{"compound": "Na3Ag2V2F13", "space_group": "#12", "method": "PBE+U", "formation energy [eV/atom]": -2.66}
{"compound": "PdNi", "space_group": "#59", "system": "AFM, alternating (010) planes", "method": "PBE", "remark": "doubtful", "density of states within about 0.4 eV of the Fermi level [states/eV per atom]": 1.938}
{"compound": "ordered Zr0.5Ti0.5N", "space_group": "#166", "method": "PBEsol", "formation energy [eV/atom]": -1.91}
{"compound": "AgCu5Cl6", "space_group": "#156", "system": "uniaxial strain ε = +1.5% along [11-20]", "method": "LDA", "energy relative to the unstrained cell [meV/atom]": 0.322, "uniaxial stress, positive in tension [GPa]": 0.428}
{"compound": "CdZnSeTe", "space_group": "Pm", "system": "+2% biaxial strain in the (001) plane", "method": "PBEsol+D3", "hole mass (harmonic mean over directions) [m_e]": 0.178}
{"compound": "AlTaO4", "space_group": "Pbcn", "method": "PET-OMat-S (machine-learned potential)", "volume [Å³/atom]": 10.3, "experiment": "volume 10.06 Å³/atom (diffraction)"}
{"compound": "ordered Si2.5Ge0.5N4", "space_group": "#6", "system": "+3% equibiaxial strain in (001), other strain components zero", "method": "PBE", "remark": "doubtful", "energy relative to the unstrained cell [meV/atom]": 30.47}
{"compound": "HfSiO4 (hafnium orthosilicate)", "space_group": "#187", "system": "biaxially strained by -1% in the (10-10) plane", "method": "r²SCAN", "lattice constant c [Å]": 9.317, "density [g/cm³]": 3.291, "mean distance to the nearest neighbour [Å]": 1.690, "shortest distance from O to its first shell of neighbours [Å]": 1.603, "longest distance from O to its first shell of neighbours [Å]": 1.926, "strain normal to the (10-10) plane [%]": 1.301, "experiment": "unstrained HfSiO4 (hafnon, zircon type, I41/amd): density 7 g/cm³"}